At the r²SCAN level, YAlO3 [Pnma] (+1% biaxial strain in the (100) plane) shows a lattice constant a of 5.279 Å, a lattice constant b of 7.450 Å, a lattice constant c of 5.232 Å, a density of 5.291 g/cm³, a mean distance to the nearest neighbour of 1.982 Å and a shortest distance from O to its first shell of neighbours of 1.910 Å. In the lab, YAlO3 (perovskite, Pnma) shows a = 3.68 Å (cubic or pseudocubic cell, on the paper's own axes). In the lab, unstrained YAlO3 (orthorhombic perovskite, Pnma) shows a density of 5.35 g/cm³.

According to r²SCAN, rhombohedral ordered In0.2Ga0.8As0.6Sb0.4 [R3m] has a lattice constant a of 4.207 Å, a lattice constant c of 51.57 Å, a density of 5.433 g/cm³ and a mean distance to the nearest neighbour of 2.532 Å.

At the r²SCAN level, monoclinic GaAl6NAs6 [Cm] (-1.2% uniaxial strain along [100]) shows a lattice constant a of 16.52 Å, a lattice constant b of 3.906 Å, a lattice constant c of 9.501 Å, a density of 4.031 g/cm³, a mean distance to the nearest neighbour of 2.296 Å and a shortest distance from N to its first shell of neighbours of 1.919 Å.

At the r2SCAN+D3(BJ) level, monoclinic H2TeNF5 [P21] shows a lattice constant a of 5.085 Å, a lattice constant b of 8.734 Å, a lattice constant c of 5.102 Å, a density of 3.780 g/cm³, a mean distance to the nearest neighbour of 1.580 Å and a β of the conventional cell of 112.3 °. Measurements on H2TeNF5 (P21) find a = 5.163, b = 9.083, c = 5.262 Å (single crystal, 160 K, single-crystal X-ray diffraction, on the paper's own axes).

According to HSE06+D3, monoclinic CuNCO [P21/m] (+0.75% biaxial strain in the (001) plane) has a lattice constant a of 3.540 Å, a lattice constant b of 5.728 Å, a lattice constant c of 5.780 Å, a density of 2.996 g/cm³, a mean distance to the nearest neighbour of 1.357 Å and a shortest distance from O to its first shell of neighbours of 1.179 Å.

At the GGA-PBEsol level, MnCo2Al5 [I4/mmm] shows a lattice constant a of 3.851 Å, a lattice constant c of 13.72 Å, a density of 5.023 g/cm³ and a mean distance to the nearest neighbour of 2.485 Å.

At the r2SCAN+D3(BJ) level, orthorhombic HfO3 [Cmcm] (+0.5% biaxial strain in the (010) plane) shows a lattice constant a of 4.015 Å, a lattice constant b of 14.34 Å, a lattice constant c of 3.224 Å, a density of 8.107 g/cm³, a mean distance to the nearest neighbour of 1.825 Å and a shortest distance from O to its first shell of neighbours of 1.505 Å.

At the HSE level, CdZn3Se3Te [Imm2] shows a lattice constant a of 8.368 Å, a lattice constant b of 8.389 Å, a lattice constant c of 11.84 Å, a density of 5.380 g/cm³ and a mean distance to the nearest neighbour of 2.525 Å.

At the r²SCAN level, SnGe3 [R3m] shows a lattice constant a of 4.179 Å, a lattice constant c of 40.97 Å, a density of 5.411 g/cm³ and a mean distance to the nearest neighbour of 2.521 Å.

According to HSE06+D3, orthorhombic C10H4F2O2S [Pnma] (at 1.5 GPa) has a lattice constant a of 19.66 Å, a lattice constant b of 11.23 Å, a lattice constant c of 3.577 Å, a density of 1.902 g/cm³, a mean distance to the nearest neighbour of 1.257 Å and a shortest distance from F to its first shell of neighbours of 1.348 Å. In the lab, C10H4F2O2S (Pnma) shows a = 19.837, b = 11.59, c = 3.708 Å (120 K, diffraction, on the paper's own axes).

At the r²SCAN level, orthorhombic Zr4Ti2BSb2 [Amm2] (+2% biaxial strain in the (100) plane) shows a lattice constant a of 3.688 Å, a lattice constant b of 12.93 Å, a lattice constant c of 7.454 Å, a density of 6.680 g/cm³, a mean distance to the nearest neighbour of 2.701 Å and a shortest distance from Zr to its first shell of neighbours of 2.565 Å.

At the HSE level, AcInOS2 [P4/nmm] shows a lattice constant a of 4.133 Å, a lattice constant c of 13.04 Å, a density of 6.293 g/cm³ and a mean distance to the nearest neighbour of 2.411 Å.

At the rVV10 level, monoclinic C6H5ClN2O2 [Pc] (at 1 GPa) shows a lattice constant a of 10.89 Å, a lattice constant b of 3.554 Å, a lattice constant c of 16.68 Å, a density of 1.790 g/cm³, a mean distance to the nearest neighbour of 1.203 Å and a shortest distance from O to its first shell of neighbours of 1.256 Å. Experiment gives C6H5ClN2O2 (Pc) a = 11.272, b = 3.802, c = 17.016 Å (single crystal, 293 K, single-crystal diffraction, on the paper's own axes).

According to GGA-PBEsol, Y4AuZn [P4/mmm] has a lattice constant a of 3.525 Å, a lattice constant c of 12.27 Å, a density of 6.734 g/cm³ and a mean distance to the nearest neighbour of 3.042 Å.

According to HSE06+D3, CO2 [Pbcn] (at 4 GPa) has a lattice constant a of 4.467 Å, a lattice constant b of 5.874 Å, a lattice constant c of 5.465 Å, a density of 2.038 g/cm³, a mean distance to the nearest neighbour of 1.160 Å and a shortest distance from C to its first shell of neighbours of 1.160 Å. In experiments on CO2 (solid, Pa-3) at ambient pressure, the density is 1530 kg/m³ (194 K).

According to HSE, rhombohedral LaAlP2O6 [R-3m] (at 10 GPa) has a lattice constant a of 4.986 Å, a lattice constant c of 15.01 Å, a density of 4.993 g/cm³, a mean distance to the nearest neighbour of 1.727 Å, a shortest distance from Al to its first shell of neighbours of 1.875 Å and a longest distance from Al to its first shell of neighbours of 1.875 Å.

At the r²SCAN level, Pt5ZnP [P4/mmm] shows a lattice constant a of 3.891 Å, a lattice constant c of 6.949 Å, a density of 16.92 g/cm³, a mean distance to the nearest neighbour of 2.521 Å, a shortest distance from Pt to its first shell of neighbours of 2.429 Å and a longest distance from Pt to its first shell of neighbours of 2.805 Å.

According to r²SCAN, cubic Nb4GaS8 [F-43m] (at 2 GPa) has a lattice constant a of 9.953 Å, a density of 4.701 g/cm³, a mean distance to the nearest neighbour of 2.356 Å, a shortest distance from Ga to its first shell of neighbours of 2.283 Å, a longest distance from Ga to its first shell of neighbours of 2.283 Å and a change in volume of -2.151 %. When Nb4GaS8 (F-43m) at ambient pressure is measured, a = 10.02 Å (X-ray diffraction).

At the r²SCAN level, orthorhombic Ca3LaSe4 [Cmmm] shows a lattice constant a of 8.483 Å, a lattice constant b of 11.97 Å, a lattice constant c of 4.215 Å, a density of 4.461 g/cm³, a mean distance to the nearest neighbour of 2.972 Å and a shortest distance from La to its first shell of neighbours of 3.024 Å.

At the r²SCAN level, tetragonal Cu8Ge [I4/mmm] (at 10 GPa) shows a lattice constant a of 7.472 Å, a lattice constant c of 3.615 Å, a density of 9.559 g/cm³, a mean distance to the nearest neighbour of 2.476 Å, a shortest distance from Ge to its first shell of neighbours of 2.505 Å and a longest distance from Ge to its first shell of neighbours of 2.533 Å.

At the HSE level, Sr2ScAuO6 [Fm-3m] (at 9 GPa) shows a lattice constant a of 7.888 Å, a density of 6.944 g/cm³, a mean distance to the nearest neighbour of 2.112 Å, a shortest distance from Sr to its first shell of neighbours of 2.789 Å, a longest distance from Sr to its first shell of neighbours of 2.789 Å and a change in volume of -4.910 %.

At the GGA-PBEsol level, Zr4Ti3Mn5V4 [I4mm] shows a lattice constant a of 6.120 Å, a lattice constant c of 12.51 Å, a density of 6.995 g/cm³ and a mean distance to the nearest neighbour of 2.549 Å.

According to r²SCAN, orthorhombic ordered Cd0.5Hg0.5Se0.5Te0.5 [Pmm2] (+1% biaxial strain in the (010) plane) has a lattice constant a of 4.560 Å, a lattice constant b of 4.476 Å, a lattice constant c of 6.393 Å, a density of 6.611 g/cm³, a mean distance to the nearest neighbour of 2.732 Å and a shortest distance from Hg to its first shell of neighbours of 2.731 Å.

At the r²SCAN level, rhombohedral Ag6BiAsO8 [R3] shows a lattice constant a of 8.226 Å, a lattice constant c of 11.74 Å, a density of 7.671 g/cm³ and a mean distance to the nearest neighbour of 2.020 Å.